| Crystal | Symmetry | Case | Theory | Remark | Result | measured |
|---|---|---|---|---|---|---|
| YSc2In2N5 (yttrium scandium indium nitride) | #44 | - | AM05 | doubtful: it includes the strain energy of another functional's geometry | ΔHf -1.2 eV atom⁻¹ | - |
| MgGe3O4 | #38 | - | revPBE | - | calculated minimum direct band gap 1.867 eV | - |
| ZrNbTi2O8 (zirconium niobium titanium oxide) | #21 | +2.4% biaxial strain in the (010) plane | DFT-LDA | - | net magnetization 0.0 μB/atom | - |
| YAgTe2 (yttrium silver telluride) | #113 | +2% uniaxial strain along [110] | GGA-PBEsol | doubtful | mean electronic dielectric constant ε∞ 12.08; direction-averaged n(0) 3.475 | - |
| HfPtSSe3 | #156 | - | PBEsol+D3(BJ)-ATM | - | V/N 21 Å3/atom | - |
| defect chalcopyrite mercury gallium sulfide | - | +1% biaxial strain in the (001) plane | GGA-PBEsol | - | V/N 22 Å3/atom | unstrained HgGa2S4 (I-4): volume 22.21 Å³/atom (diffraction) |
| Li2I3 (lithium iodide) | #167 | at 8 GPa | DFT-LDA | - | D(E) averaged from about 0.2 eV below to about 0.2 eV above EF 0.453 states/eV per atom | - |
| Mg2GeO4 (magnesium orthogermanate) | #164 | -1% biaxial strain in the (0001) plane | r2SCAN meta-GGA | - | electron band mass 0.40 m0 | - |
| HfTiSn2S8 (hafnium titanium tin sulfide) | #12 | - | r2SCAN meta-GGA | - | electron band mass 0.26 m0 | - |
| AlB5P6 | #38 | - | GFN1-xTB (tight binding) | without LO-TO splitting | highest Γ-point phonon frequency 992 cm-1 | - |
| VW2NbS8 (vanadium tungsten niobium sulfide) | #25 | - | DFT-LDA | doubtful | largest atomic spin magnetic moment 0.000 μ_B | - |
| InGaAsSb | #156 | -1.2% biaxial strain in the (0001) plane | GGA-PBE | - | strain perpendicular to the (0001) plane 0.560 % | - |